trigonal Ag3 Al6 Ga1 (P3̄m1, no. 164) / r2SCAN meta-GGA / V/N: 16 Å3/atom
monoclinic Cd1 F6 K1 Rb2 (P2₁/c, no. 14) / r2SCAN meta-GGA / V/N: 19 Å3/atom
rhombohedral Ca1 Hf3 Na2 O8 (R3m, no. 160) / r2SCAN meta-GGA / V/N: 14 Å3/atom
monoclinic C3 S3 Sc4 Ta2 (C2/c, no. 15) / r2SCAN meta-GGA / V/N: 14 Å3/atom
orthorhombic Nb1 Ta11 (Cmmm, no. 65) / r2SCAN meta-GGA / V/N: 18 Å3/atom
cubic Cu6 Mg12 Pd1 (Im3̄, no. 204) / r2SCAN meta-GGA / V/N: 18 Å3/atom
La2Cu2Al3 (C2/m) / r2SCAN meta-GGA / V/N: 21 Å3/atom
tetragonal Al3 Cu1 Y1 (I4mm, no. 107) / r2SCAN meta-GGA / V/N: 18 Å3/atom
tetragonal Au1 Hf1 In2 (P4/mmm, no. 123) / r2SCAN meta-GGA / V/N: 20 Å3/atom
CsKTl2Br4 (P2/m) / r2SCAN+rVV10 / V/N: 39 Å3/atom
rhombohedral Au4 Mg1 Sc3 (R3̄m, no. 166) / r2SCAN meta-GGA / V/N: 19 Å3/atom
Ta2MoCo (P4/mmm) / r2SCAN meta-GGA / V/N: 16 Å3/atom
monoclinic As7 Ge1 Zr4 (Pm, no. 6) / r2SCAN meta-GGA / V/N: 19 Å3/atom
tetragonal Pd6 Sb1 Te2 (I4mm, no. 107) / r2SCAN meta-GGA / V/N: 19 Å3/atom
La2Ni3Si2 (C2/m) / r2SCAN meta-GGA / V/N: 18 Å3/atom; vs experiment: La2Ni3Si2 (P21/c): volume = 18.65 Å³/atom (293 K, diffraction)
orthorhombic Mg1 Ru2 Y6 (Immm, no. 71) / r2SCAN meta-GGA / V/N: 27 Å3/atom